Calculated properties

PBEsol gives triclinic SnK4O4 in P-1 (biaxial ε∥ = -0.5%, (001) plane) an average volume per atom of 20 Å^3/atom. In experiments on unstrained SnK4O4 (P-1), the volume is 19.83 Å³/atom (diffraction).
HSE06@PBE gives tetragonal TaO2F in P4_2/mmc a computed minimum vertical band gap of 4.354 eV. When TaO2F (perovskite-type with empty A site, Pm-3m) is measured, the band gap is 4.1 eV (powder, diffuse reflectance).
revPBE gives a sheet of TiGeS2Se2 (in the SnGeS2Se2 lattice) (remark: doubtful) a density of states within about 0.2 eV of the Fermi energy of 0.297 states/eV per atom.
PBE gives tetragonal NbTaTiSi3 in I4mm an average volume per atom of 17 Å^3/atom.
r2SCAN gives a sheet of Pd5VBr2 a density of states within about 0.2 eV of the Fermi energy of 0.595 states/eV per atom, a spin polarization P close to the Fermi level of 51.70 % and a largest atomic spin magnetic moment of 1.450 μ_B.
SevenNet-l3i5 (machine-learned potential) gives orthorhombic GaScYN3 in Imm2 (remark: without LO-TO splitting) a top zone-centre optical mode of 593 cm-1.
PBEsol gives cubic InN in F-43m an average volume per atom of 16 Å^3/atom. As measured, InN (P63mc) has a volume of 15.39 Å³/atom (diffraction).
PET-MAD-S 1.6 (machine-learned potential) predicts that trigonal CdPbSSe in P3m1 (ε_[11-20] = -1%, uniaxial) has a ΔE vs. the undeformed cell of 0.438 meV/atom and a uniaxial stress (tension positive) of -0.568 GPa.
PBEsol gives rhombohedral GaInO3 in R32 (remark: doubtful) an orientationally averaged effective hole mass (harmonic average) of 2.027 m₀.
PBE gives α-MgSO4 (+5.4% shear, axes [010] and [100]) a me* of 0.50 m₀.
WC predicts that rhombohedral HfPbO2F2 in R3m has an orientationally averaged effective hole mass (harmonic average) of 3.089 m₀.
r2SCAN predicts that tetragonal Pb3C2Ge in I-4m2 has an average volume per atom of 23 Å^3/atom.
MACE-MPA-0 (machine-learned potential) gives monoclinic AlGaO3 in Cm (ε_[001] = -1.5%, uniaxial) a ΔE vs. the undeformed cell of 1.824 meV/atom and a uniaxial stress (tension positive) of -3.822 GPa.
PBEsol gives monoclinic TaAl2PO8 in P2 (remark: doubtful) a me* of 1.33 m₀.
PET-OMat-S (machine-learned potential) predicts that orthorhombic Sb2TiAlO6 in Pmm2 (5 GPa) has an average volume per atom of 12 Å^3/atom.
LDA gives GeO2 in Pa-3 a computed minimum vertical band gap of 1.015 eV. In the lab, GeO2 (rutile, P42/mnm) shows a band gap of 4.68 eV.
rSCAN predicts that SrFe2P4O14 in P-1 (-1.5% biaxial strain in the (001) plane) (remark: not the ground state) has a largest atomic spin magnetic moment of 4.216 μ_B.
optB88-vdW predicts that orthorhombic SnGeSSe in Pmc2_1 (under biaxial strain of +2% in the (001) plane, other dimensions fixed) has an orientationally averaged effective hole mass (harmonic average) of 0.508 m₀, a ΔE vs. the undeformed cell of 4.912 meV/atom and an average in-plane normal stress (+ tensile, − compressive) of 1.419 GPa.
revPBE+D3(BJ) predicts that triclinic Ag4TeO5 in P-1 (remark: doubtful: it includes the strain energy of another functional's geometry) has a formation energy from the elements of -0.4 eV per atom.
r2SCAN predicts that orthorhombic HfZrO4 in Pmmn has an average volume per atom of 11 Å^3/atom.
PBE+U predicts that Hg3FeO3F3 in P1 has a largest atomic spin magnetic moment of 4.280 μ_B.
PBE gives monoclinic LuLaO3 in C2/m (ε_[010] = +1.5%, uniaxial) a computed E_gap of 3.9 eV. Experimentally, unstrained LuLaO3 (perovskite, Pnma) has an optical gap of 5.6 eV.
LDA (VWN) predicts that rhombohedral PtFe in R-3m has a net spin moment of 1.6 μB per atom. In experiments on PtFe (P4/mmm), the net moment is 1.7 μB/atom.
MACE-MPA-0 (machine-learned potential) predicts that Nb6WC2N5 in P3m1 has a lowest zone-center optical phonon frequency (negative if imaginary) of 48.28 cm-1.
PET-OMAD-S (machine-learned potential) predicts that tetragonal Ag3Cl2Br in I4/mmm (remark: without LO-TO splitting) has a top zone-centre optical mode of 180 cm-1.
PET-OMat-S (machine-learned potential) predicts that orthorhombic Mo3V3Nb2 in Pmm2 has a formation energy from the elements of 0.0 eV per atom.
revTPSS gives a sheet of AuBr an ionization potential of 5.9 eV.
HSE06 predicts that a sheet of CuF2 has an ionization potential of 9.8 eV.
LDA gives monoclinic SnSiGe2 in P2 a density of states within about 0.2 eV of the Fermi energy of 0.401 states/eV per atom and a mean carrier speed at the Fermi energy of 10.46 10⁵ m/s.
GFN1-xTB (tight binding) predicts that trigonal Ge5Si7 in P3m1 (ε_[1-100] = +1%, uniaxial) has a ΔE vs. the undeformed cell of 0.804 meV/atom and a uniaxial stress (tension positive) of 1.113 GPa.
Stillinger-Weber (force field) gives trigonal Cd3HgS2Se2 in P3m1 a bulk modulus B of 59 GPa.
r2SCAN+D4 predicts that tetragonal Li6O2ClBr in P4/mmm (remark: doubtful) has an orientationally averaged effective hole mass (harmonic average) of 1.152 m₀.